Simulation summary

Task: estimate the PBE+D3(BJ) result for B1 carborundum.
Answer: volume 8.2 Å³/atom
Experimentally, SiC (R3m) has a volume of 10.35 Å³/atom (diffraction).